Computed values

HSE06 hybrid DFT predicts that a substitutional Te impurity at the As site (TeAs) in rhombohedral Fr3Cu3As2 (R-3m) (1 out of 8) has a calculated largest energy gap near the Fermi level of 1.675 eV and a calculated energy gap between occupied and unoccupied states of 0.000 eV.
HSE06 hybrid DFT predicts that tetragonal rubidium hexaiodopalladate(IV) (Rb2PdI6) (I4/m) has a calculated largest energy gap near the Fermi level of 0.886 eV and a calculated energy gap between occupied and unoccupied states of 0.886 eV.
HISS predicts that monoclinic BaMg2Sb2 (C2/c) has a calculated largest energy gap near the Fermi level of 1.853 eV and a calculated energy gap between occupied and unoccupied states of 1.853 eV.
PBE0 gives a neutral S vacancy (VS) in tetragonal In2TeS4 (I4/m) (28-atom supercell) a calculated largest energy gap near the Fermi level of 2.791 eV and a calculated energy gap between occupied and unoccupied states of 2.791 eV.
DFT (PBEsol) predicts that trigonal MgCd5STe5 (P3m1) has a calculated largest energy gap near the Fermi level of 0.724 eV and a calculated energy gap between occupied and unoccupied states of 0.724 eV.
HISS predicts that Se substituting for O in BaB2PbO6 (R-3) (1 in 24) has a calculated largest energy gap near the Fermi level of 3.296 eV and a calculated energy gap between occupied and unoccupied states of 3.296 eV.
AM05 predicts that the neutral Cu interstitial (Cu_i) in monoclinic Pb7S5SeTe (Cm) (42-atom supercell) has a calculated largest energy gap near the Fermi level of 0.517 eV and a calculated energy gap between occupied and unoccupied states of 0.000 eV.
HISS gives a substitutional Hf impurity at the Sr site (HfSr) in orthorhombic strontium tin oxide (SrSnO3) (Imma) (1 out of 8) (remark: doubtful: the cell isn't fully relaxed) a calculated largest energy gap near the Fermi level of 2.978 eV and a calculated energy gap between occupied and unoccupied states of 0.856 eV. Experiment gives undoped SrSnO3 (Pnma) a band gap of 3.93 eV.
r²SCANh gives Ba2In2O5 (Ima2) a calculated largest energy gap near the Fermi level of 2.183 eV and a calculated energy gap between occupied and unoccupied states of 2.183 eV. In experiments on Ba2In2O5 (Ima2), the optical gap is 2.94 eV (at an unstated temperature, by diffuse reflectance spectroscopy, on a polycrystal).
HSE06 hybrid DFT gives a substitutional Sn impurity at the Si site (SnSi) (site 1 of 2) in orthorhombic iron disilicide (FeSi2) (Cmce) (1 out of 16) a calculated largest energy gap near the Fermi level of 1.360 eV and a calculated energy gap between occupied and unoccupied states of 1.360 eV. In the lab, undoped FeSi2 (β, Cmce) shows a band gap of 0.86 eV (77 K, indirect, optical measurements).
LC-ωPBE predicts that a neutral S-on-Se antisite defect (SSe) (site 1 of 4) in rhombohedral Cd4ZnSSe4 (R3m) (30-atom supercell) has a calculated largest energy gap near the Fermi level of 6.317 eV and a calculated energy gap between occupied and unoccupied states of 6.317 eV.
DFT (PBEsol) predicts that a neutral Li interstitial in La2ZrO5 (Cmcm) (32-atom cell) has a calculated largest energy gap near the Fermi level of 3.362 eV and a calculated energy gap between occupied and unoccupied states of 0.000 eV.
SCAN predicts that scheelite-type calcium molybdenum oxide has a calculated largest energy gap near the Fermi level of 3.939 eV and a calculated energy gap between occupied and unoccupied states of 3.939 eV. Experiment gives it a band gap of 3.87 eV (powder, optical band gap).
DSH gives Ta substituting for In in zinc-blende InP (F-43m) (1 in 16) a calculated largest energy gap near the Fermi level of 0.751 eV, a calculated energy gap between occupied and unoccupied states of 0.662 eV, a net spin magnetization integrated over the cell of 2 μB and a max. atomic spin moment m_s of 1.175 μB. Experimentally, undoped InP (F-43m) has a band gap of 1.3 eV (300 K).
HSE06 hybrid DFT gives a substitutional Sn impurity at the Al site (SnAl) in monoclinic Sr2AlBiO6 (P2_1/c) (1 out of 4) a calculated largest energy gap near the Fermi level of 2.187 eV and a calculated energy gap between occupied and unoccupied states of 0.000 eV.
revPBE0 gives orthorhombic CaGe2O5 (Pbam) a calculated largest energy gap near the Fermi level of 5.703 eV and a calculated energy gap between occupied and unoccupied states of 5.703 eV.
HSE06 hybrid DFT predicts that a neutral Te vacancy (site 1 of 6) in Cd5Zn3Se2Te6 (R3m) (48-atom cell) has a calculated largest energy gap near the Fermi level of 1.052 eV and a calculated energy gap between occupied and unoccupied states of 1.052 eV.
HSE06 hybrid DFT gives Ga substituting for Zn in BeZnSi2As4 (I-4) (1 in 4) a calculated largest energy gap near the Fermi level of 1.658 eV and a calculated energy gap between occupied and unoccupied states of 0.000 eV.
r2SCAN meta-GGA gives a neutral O vacancy (next to 2 Fe and 1 Sc) in ScBiFe2O6 (Amm2) (30-atom cell) (remark: not the ground state) a calculated largest energy gap near the Fermi level of 0.778 eV and a calculated energy gap between occupied and unoccupied states of 0.778 eV.
HSE06 hybrid DFT gives Re substituting for Ge in cristobalite-like GeSe2 (I-42d) (1 in 10) (remark: doubtful) a calculated largest energy gap near the Fermi level of 1.214 eV. In the lab, undoped GeSe2 (amorphous) shows an optical gap of 2.2 eV (optical absorption).
HSE06 hybrid DFT gives SnGeSi4 (I-4m2) a calculated largest energy gap near the Fermi level of 0.810 eV and a calculated energy gap between occupied and unoccupied states of 0.810 eV.
HSE06 hybrid DFT predicts that Al3P2As (Pm) has a calculated largest energy gap near the Fermi level of 1.986 eV and a calculated energy gap between occupied and unoccupied states of 1.986 eV.
HSE06 hybrid DFT predicts that trigonal RbCrS2O8 (P-3) has a calculated largest energy gap near the Fermi level of 5.036 eV, a calculated energy gap between occupied and unoccupied states of 5.036 eV and a max. atomic spin moment m_s of 2.603 μB.
HSE06 hybrid DFT gives a neutral Sc vacancy in Sc6AlN7 (R-3) (28-atom cell) a calculated largest energy gap near the Fermi level of 1.633 eV and a calculated energy gap between occupied and unoccupied states of 0.000 eV.
HSE06 hybrid DFT gives CdZn3Te4 (P-4m2) a calculated largest energy gap near the Fermi level of 1.968 eV and a calculated energy gap between occupied and unoccupied states of 1.968 eV.
HSE06 hybrid DFT gives a substitutional In impurity at the Ga site (InGa) (next to 1 N) in trigonal Ga3AlNP3 (P3m1) (1 out of 12) a calculated largest energy gap near the Fermi level of 0.259 eV and a calculated energy gap between occupied and unoccupied states of 0.259 eV.
DFT-LDA predicts that monoclinic Ba2GeSe4 (P2_1/m) has a calculated largest energy gap near the Fermi level of 1.353 eV and a calculated energy gap between occupied and unoccupied states of 1.353 eV.
DFT (PBEsol) predicts that a neutral Ti-on-S antisite defect (TiS) (3-fold site) in a sheet of titanium trisulphide (TiS3) (32-atom supercell) (remark: doubtful) has a calculated largest energy gap near the Fermi level of 0.330 eV.
GW (G₀W₀@r²SCAN) predicts that Ca substituting for La (19-fold site) in La2Ti2SiO9 (C2/m) (1 in 4) (remark: doubtful) has a calculated largest energy gap near the Fermi level of 2.319 eV.
HSE06 hybrid DFT predicts that orthorhombic Mg2Zn5O7 (Imm2) has a calculated largest energy gap near the Fermi level of 2.856 eV and a calculated energy gap between occupied and unoccupied states of 2.856 eV.
r²SCAN+D3(BJ)-ATM predicts that the neutral H interstitial (H_i) in tetragonal Rb2AgCuBr4Cl2 (I4/mmm) (40-atom supercell) has a calculated largest energy gap near the Fermi level of 2.370 eV and a calculated energy gap between occupied and unoccupied states of 0.000 eV.
HSE06 hybrid DFT gives a substitutional Fe impurity at the Cu site (FeCu) in tetragonal SrCu2B2O6 (I4/mcm) (1 out of 8) (remark: not the ground state; doubtful) a calculated largest energy gap near the Fermi level of 2.443 eV, a calculated energy gap between occupied and unoccupied states of 2.443 eV, a net spin magnetization integrated over the cell of 6.998 μB and a max. atomic spin moment m_s of 1.951 μB.